{"formula": "hexagonal BaMo2As2", "sg": "No. 187", "xc": "r2SCAN+rVV10", "volume [Å^3/atom]": 26.1}
{"formula": "tetragonal La3MgSb2", "sg": "No. 115", "xc": "r2SCAN meta-GGA", "volume [Å^3/atom]": 31.9}
{"formula": "gamma-eucryptite (LiAlSiO4)", "xc": "r2SCAN meta-GGA", "volume [Å^3/atom]": 11.5, "experiment": "volume 11.67 Å³/atom (diffraction)"}
{"formula": "PaCoGa2", "sg": "Cmcm", "xc": "r2SCAN meta-GGA", "volume [Å^3/atom]": 16.8}
{"formula": "Ra2PdH4", "sg": "Cmc21", "xc": "r2SCAN meta-GGA", "volume [Å^3/atom]": 19.9}
{"formula": "rhombohedral In2NbS2", "sg": "No. 160", "xc": "r2SCAN meta-GGA", "volume [Å^3/atom]": 22.2}
{"formula": "defect chalcopyrite ZnAl2Se4", "xc": "HSE06 hybrid DFT", "volume [Å^3/atom]": 24.4, "experiment": "volume 23.58 Å³/atom (diffraction)"}
{"formula": "rhombohedral Pb3TiO6", "sg": "No. 146", "xc": "r2SCAN meta-GGA", "volume [Å^3/atom]": 13.8}
{"formula": "orthorhombic TiOCl2", "sg": "No. 44", "xc": "r2SCAN+rVV10", "volume [Å^3/atom]": 19.3}
{"formula": "monoclinic GaTe", "sg": "No. 12", "xc": "r2SCAN+rVV10", "volume [Å^3/atom]": 30.4, "experiment": "volume 29.94 Å³/atom (diffraction)"}
{"formula": "LaAcAl2O6", "sg": "P4/mmm", "xc": "r2SCAN meta-GGA", "volume [Å^3/atom]": 11.2}
{"formula": "Ge4Te3S", "sg": "R3m", "xc": "HSE06 hybrid DFT", "volume [Å^3/atom]": 26.8}
{"formula": "Cd5Te4I2", "sg": "Cm", "xc": "optB86b-vdW", "volume [Å^3/atom]": 36.6}
{"formula": "MoSe2S2", "sg": "R-3", "xc": "r2SCAN meta-GGA", "volume [Å^3/atom]": 26.3}
{"formula": "orthorhombic Ba2SbTe2F3", "sg": "No. 31", "case": "no spin", "xc": "rev-vdW-DF2", "volume [Å^3/atom]": 26.9}
{"formula": "monoclinic SrCdGe2O6", "sg": "No. 12", "xc": "r2SCAN meta-GGA", "volume [Å^3/atom]": 13.9}